Calculated properties

## arsenic trisulfide [Pnma]
HSE06+D3(BJ) results
calculated bandgap energy: 1.82 eV
experiment: As2S3 (monoclinic alpha (orpiment), P21/c): band gap 2.7 eV (optical absorption)

## C14H14N4O6 [P-1], at 3 GPa
TPSSh results
calculated bandgap energy: 2.95 eV

## ordered MgSnS1.5Se0.5 [R-3m]
DFT (PBEsol) results
calculated bandgap energy: 0.00 eV

## WNi4Al3 [I4/mmm], +1% uniaxial strain along [001]
r2SCAN+rVV10 results
calculated bandgap energy: 0.00 eV

## Sr2GeO2Te2 [C2/m]
HSE12 results
calculated bandgap energy: 1.47 eV

## YIn5AlN7 [R3m], +2% biaxial strain in the (0001) plane, other dimensions held
GW (G₀W₀@PBEsol) results
calculated bandgap energy: 0.90 eV

## BaGe3Te4 [Pm]
evGW0@r2SCAN results
calculated bandgap energy: 0.91 eV

## Rb2Te5 [C2/m]
HSE12s results
calculated bandgap energy: 0.99 eV

## CeZnIn [P63/mmc], +2.25% biaxial strain in the (11-20) plane
hybrid DFT (HSE06) results
calculated bandgap energy: 0.00 eV

## ordered Ba0.5Sr0.5SbO3 [Cm], on the lattice of BaSrBi2O6
DFT (PBEsol) results
calculated bandgap energy: 0.91 eV

## Cu2MnI4 [Fmm2], on the lattice of Cu2CoI4
hybrid DFT (HSE06) results
calculated bandgap energy: 3.31 eV

## Lu4Pd5In [P4/mmm], on the lattice of Sc4Pd5In
DFT (PBEsol) results
calculated bandgap energy: 0.00 eV

## CdO [Fm-3m], +2% biaxial strain in the (001) plane
v2-sregTM results
calculated bandgap energy: 0.00 eV
experiment: unstrained CdO (rock-salt, Fm-3m): band gap 0.8 eV (298 K, indirect)

## ordered SrAgP0.5Sb0.5 [P-6m2], at 0.5 GPa
hybrid DFT (HSE06) results
remark: doubtful
calculated bandgap energy: 0.32 eV

## Mn5Co [P-62m]
MS-B86bl results
calculated bandgap energy: 0.00 eV

## Sr4Ru2CoNiSi4 [C2]
hybrid DFT (HSE06) results
calculated bandgap energy: 0.00 eV